{"compound": "half-Heusler VCoGe", "method": "DFT-r2SCAN", "cell volume per atom [Å3/atom]": 13.6}
{"compound": "ZnBe₂Te₃", "space_group": "Imm2, no. 44", "method": "DFT-r2SCAN", "cell volume per atom [Å3/atom]": 24.5}
{"compound": "HgIn₄Te₂Se", "space_group": "P2/m, no. 10", "method": "r²SCAN+rVV10", "cell volume per atom [Å3/atom]": 27.6}
{"compound": "Co2TaAl", "space_group": "Fm-3m", "method": "DFT-r2SCAN", "cell volume per atom [Å3/atom]": 13.0}
{"compound": "Ca₂Ga₂SiO₆(OH)₂", "space_group": "I4̄2m, no. 121", "method": "r²SCAN+rVV10", "cell volume per atom [Å3/atom]": 11.7, "experimental value": "Ca2Ga2SiO6(OH)2 (I-4): volume 11.89 Å³/atom (diffraction)"}
{"compound": "HfTi2C3", "space_group": "Immm", "system": "no spin", "method": "DFT-r2SCAN", "cell volume per atom [Å3/atom]": 11.0}
{"compound": "Cs2In7Sb", "space_group": "P-4m2", "method": "DFT-r2SCAN", "cell volume per atom [Å3/atom]": 33.2}
{"compound": "Tl₃O₄", "space_group": "Fd3̄m, no. 227", "method": "DFT-PBEsol", "cell volume per atom [Å3/atom]": 16.0}